According to r²SCAN, Ca7ZrTi8N16 [P4mm, No. 99] has a volume of 13.2 Å³/atom. At the r²SCAN level, LiSc2Ag [F-43m, No. 216] shows a volume of 19.1 Å³/atom. According to r²SCAN, LuBO3 [C2/c, No. 15] has a volume of 11.5 Å³/atom. Measurements on LuBO3 (R-3c) find a volume of 11.31 Å³/atom (diffraction). At the HSEsol level, Ti8Ir5Ag3Sn6As2 [I-43m, No. 217] shows a volume of 18.7 Å³/atom. According to r²SCAN, Ga3Rh5O12 [R3, No. 146] has a volume of 10.3 Å³/atom. According to r2SCAN+rVV10, TaF3 [C2/m] has a volume of 12.6 Å³/atom. According to r2SCAN+U, TiNbO4 [C2/m] has a volume of 11.1 Å³/atom. According to r²SCAN, Ta4Be2C5 [P-3m1, No. 164] has a volume of 10.0 Å³/atom. According to r²SCAN, MgAl2SiP4 [I-4, No. 82] has a volume of 20.6 Å³/atom. According to r2SCAN+rVV10, MoSeS [P-3m1] has a volume of 19.5 Å³/atom. At the r²SCAN level, LuVSe2 [R-3m] shows a volume of 20.4 Å³/atom. According to r2SCAN+rVV10, AcInGa [P63mc] has a volume of 28.8 Å³/atom.